{"compound": "cubic TiRh3", "space_group": "Pm-3m", "system": "+3% strain along the [111] axis, no transverse cell relaxation", "method": "HSE03", "mean density of states in a window of roughly ±0.2 eV centred on EF [states/eV per atom]": 0.678, "⟨vF⟩ [10⁵ m/s]": 5.089, "elastic strain energy [meV atom⁻¹]": 18.11, "uniaxial stress σ (positive in tension) [GPa]": 13.45}
{"compound": "tetragonal CaRuNiSi2", "space_group": "I-4m2", "method": "r2SCAN meta-GGA", "mean density of states in a window of roughly ±0.2 eV centred on EF [states/eV per atom]": 0.338, "free-carrier plasma energy averaged over all directions [eV]": 4.310, "intraband plasma energy for polarisation parallel to the basal plane [eV]": 4.016, "Drude plasma energy ħω_p along the c axis [eV]": 4.845, "⟨ρλ⟩ (orientational average) [10⁻¹⁶ Ω m²]": 15.96, "resistivity–mean free path product in the basal plane [10⁻¹⁶ Ω m²]": 17.54}
{"compound": "tetragonal Y4Au3Li", "space_group": "P4/mmm", "system": "ε_biax = -1.2% in the (001) plane", "method": "DFT (PBEsol)", "mean density of states in a window of roughly ±0.2 eV centred on EF [states/eV per atom]": 0.691, "elastic strain energy [meV atom⁻¹]": 2.384, "average in-plane normal stress (+ tensile, − compressive) [GPa]": -1.453}
{"compound": "monoclinic MgAgAl4", "space_group": "C2/m", "system": "ε_biax = +2.4% in the (001) plane", "method": "mBEEF", "mean density of states in a window of roughly ±0.2 eV centred on EF [states/eV per atom]": 0.337, "elastic strain energy [meV atom⁻¹]": 3.297, "average in-plane normal stress (+ tensile, − compressive) [GPa]": 0.818}
{"compound": "V4GaSnC2", "space_group": "P-6m2", "system": "on the lattice of V4GaGeC2", "method": "r2SCAN meta-GGA", "mean density of states in a window of roughly ±0.2 eV centred on EF [states/eV per atom]": 0.513}
{"compound": "hexagonal La2PdCuGe2", "space_group": "P-6m2", "system": "uniaxially strained by +1.6% along [1-100]", "method": "r2SCAN meta-GGA", "mean density of states in a window of roughly ±0.2 eV centred on EF [states/eV per atom]": 0.536, "elastic strain energy [meV atom⁻¹]": 2.098, "uniaxial stress σ (positive in tension) [GPa]": 1.719}
{"compound": "orthorhombic NiMgGa", "space_group": "Amm2", "method": "DFT (PBEsol)", "mean density of states in a window of roughly ±0.2 eV centred on EF [states/eV per atom]": 0.463, "Hill shear modulus [GPa]": 42.82, "modulus of elasticity (Hill average) [GPa]": 110.4, "νH": 0.289, "longitudinal sound velocity vl (polycrystalline) [km/s]": 5.242, "vt (polycrystal) [km/s]": 2.857}
{"compound": "tetragonal Nb2V2GeSi", "space_group": "P4mm", "method": "DFT (PBEsol)", "mean density of states in a window of roughly ±0.2 eV centred on EF [states/eV per atom]": 0.519}
{"compound": "cubic NiPd2Zn", "space_group": "Fm-3m", "system": "at the lattice parameters of NiAu2Zn", "method": "r2SCAN meta-GGA", "mean density of states in a window of roughly ±0.2 eV centred on EF [states/eV per atom]": 0.889, "⟨vF⟩ [10⁵ m/s]": 2.236, "degree of spin polarisation around EF [%]": -79.96, "maximum local spin moment [μ_B]": 0.914, "free-carrier plasma energy averaged over all directions [eV]": 4.570, "⟨ρλ⟩ (orientational average) [10⁻¹⁶ Ω m²]": 12.18}
{"compound": "tetragonal BaInGa3", "space_group": "I-4m2", "system": "ε_biax = +2% in the (001) plane", "method": "rev-vdW-DF2", "mean density of states in a window of roughly ±0.2 eV centred on EF [states/eV per atom]": 0.302, "elastic strain energy [meV atom⁻¹]": 4.000, "average in-plane normal stress (+ tensile, − compressive) [GPa]": 1.284}
{"compound": "TaPt", "space_group": "P4/nmm", "system": "+3% biaxial strain in the (100) plane", "method": "optB88-vdW", "mean density of states in a window of roughly ±0.2 eV centred on EF [states/eV per atom]": 0.492, "⟨vF⟩ [10⁵ m/s]": 5.453, "elastic strain energy [meV atom⁻¹]": 18.00, "average in-plane normal stress (+ tensile, − compressive) [GPa]": 5.408}
{"compound": "MnAgF6", "space_group": "R-3", "method": "DFT (PBEsol)", "mean density of states in a window of roughly ±0.2 eV centred on EF [states/eV per atom]": 0.664, "degree of spin polarisation around EF [%]": 99.45, "maximum local spin moment [μ_B]": 2.252}
{"compound": "trigonal RbNaCdF6", "space_group": "P312", "system": "under +1.5% shear between [11-20] and [0001]", "method": "SCAN+rVV10", "mean density of states in a window of roughly ±0.2 eV centred on EF [states/eV per atom]": 1.208, "elastic strain energy [meV atom⁻¹]": 0.160, "shear stress component [GPa]": 0.192}
{"compound": "trigonal CaMn2P2", "space_group": "P-3m1", "system": "+1.5% strain along the [0001] axis, no transverse cell relaxation", "method": "r2SCAN meta-GGA", "mean density of states in a window of roughly ±0.2 eV centred on EF [states/eV per atom]": 0.670, "degree of spin polarisation around EF [%]": -16.15, "maximum local spin moment [μ_B]": 3.039, "elastic strain energy [meV atom⁻¹]": 1.453, "uniaxial stress σ (positive in tension) [GPa]": 1.726, "experimental value": "CaMn2P2 (P-3m1): ordered moment = 4.2 μB (for Mn, give or take 0.5, at a low temperature, by neutron diffraction, on a single crystal)"}
{"compound": "orthorhombic HfTiC2", "space_group": "Pmmn", "method": "HSE06 hybrid DFT", "mean density of states in a window of roughly ±0.2 eV centred on EF [states/eV per atom]": 0.086}
{"compound": "cubic V2MoCr", "space_group": "Fm-3m", "system": "uniaxially strained by -0.75% along [110]", "method": "r²SCAN-L", "mean density of states in a window of roughly ±0.2 eV centred on EF [states/eV per atom]": 0.888, "⟨vF⟩ [10⁵ m/s]": 4.840, "elastic strain energy [meV atom⁻¹]": 0.387, "uniaxial stress σ (positive in tension) [GPa]": -1.069}